Simulation summary

Experimentally, InP (F-43m) at ambient pressure has a volume of 25.41 Å³/atom (diffraction). With LDA, we obtain for zinc-blende InP (#216) (at 3 GPa) a cell volume per atom of 23.8 Å³/atom.
Calculations on Ca3Sb2 (#164) with MACE-MPA-0 (machine-learned potential) (remark: doubtful: it relaxed to a cell whose proportions differ from the given one's by over 8%) yield a cell volume per atom of 33.9 Å³/atom.
With LDA, we obtain for Ca3NSb (#221) (-1.6% [001] uniaxial strain) a strain energy per atom of 2.633 meV/atom and a uniaxial stress (tension positive) of -2.396 GPa.
With PBEsol, we obtain for ordered Mg0.5Zn0.5Se (#156) (under biaxial strain of -1.5% in the (0001) plane, other dimensions fixed) an electron effective mass of 0.13 mₑ.
As measured, SiO2 (P42/mnm) at ambient pressure has a volume of 7.77 Å³/atom (diffraction). With BKS (force field), we obtain for stishovite (SiO2) (#136) (at 4 GPa) a cell volume per atom of 7.6 Å³/atom.
Calculations on HgH2 (P42/mnm) with HSE03 yield a calculated Eg of 2.32 eV.
Calculations on Sc2BC2 (I4/mmm) with vdW-DF-C09 yield a cell volume per atom of 11.6 Å³/atom.
As measured, ZnO (Fm-3m) has a bulk modulus of 202.5 GPa (powder, 300 K, high-pressure X-ray diffraction). With PET-OMAD-S (machine-learned potential), we obtain for B1 ZnO (at 3 GPa) an incompressibility of 202 GPa.